{"formula": "Pt5RuGe2Si", "sg": "Amm2", "xc": "DFT (PBEsol)", "E_form [eV per atom]": -0.40}
{"formula": "AgCuInGaTe4", "sg": "I-4", "xc": "r2SCAN+rVV10+SOC", "E_form [eV per atom]": -0.31}
{"formula": "Mg3Y2La", "sg": "P4/mmm", "xc": "MACE-MPA-0 (machine-learned potential)", "E_form [eV per atom]": -0.11}
{"formula": "BeMg3S4", "sg": "I-42m", "xc": "HSE06 hybrid DFT", "E_form [eV per atom]": -1.44}
{"formula": "Y3ScPt4", "sg": "P4/mmm", "xc": "PET-OMat-S (machine-learned potential)", "E_form [eV per atom]": -1.20}
{"formula": "Cu3Pt", "sg": "Pmm2", "xc": "MS-PBEl", "E_form [eV per atom]": -0.10, "experiment": "Cu3Pt (Pm-3m): formation enthalpy -43.19 kJ/mol (powder, direct synthesis calorimetry)"}
{"formula": "BaZnTiSe4", "sg": "P4/nbm", "xc": "SevenNet-0 (machine-learned potential)", "E_form [eV per atom]": -1.31}
{"formula": "Rb2AsI5", "sg": "I4mm", "xc": "PBEsol+D3(BJ)", "remark": "doubtful: it includes the strain energy of another functional's geometry", "E_form [eV per atom]": -1.16}
{"formula": "RbCo2P2", "sg": "I4/mmm", "xc": "DFT (PBEsol)", "E_form [eV per atom]": -0.63}
{"formula": "MgHgZn2Te3Se", "sg": "Cm", "xc": "HSE06 hybrid DFT", "E_form [eV per atom]": -0.68}
{"formula": "Co3IrSb4Te4", "sg": "R3", "xc": "SevenNet-0 (machine-learned potential)", "E_form [eV per atom]": -0.28}
{"formula": "YPtInAl4", "sg": "P4/mmm", "xc": "r2SCAN+SOC", "E_form [eV per atom]": -0.65}
{"formula": "AgAlSe2", "sg": "Pmn21", "xc": "r2SCAN+rVV10", "remark": "doubtful: it includes the strain energy of another functional's geometry", "E_form [eV per atom]": -0.60}
{"formula": "ilmenite-type ZnGeO3", "xc": "r2SCAN meta-GGA", "E_form [eV per atom]": -1.76}
{"formula": "LuPO4", "sg": "P4/nbm", "xc": "HSE06 hybrid DFT", "E_form [eV per atom]": -3.05, "experiment": "LuPO4 (I41/amd): formation enthalpy -1956 kJ/mol (powder, 298.15 K, oxide-melt solution calorimetry)"}
{"formula": "Ga2AlAs3", "sg": "Pmm2", "xc": "HSE06 hybrid DFT", "remark": "doubtful: it includes the strain energy of another functional's geometry", "E_form [eV per atom]": -0.52}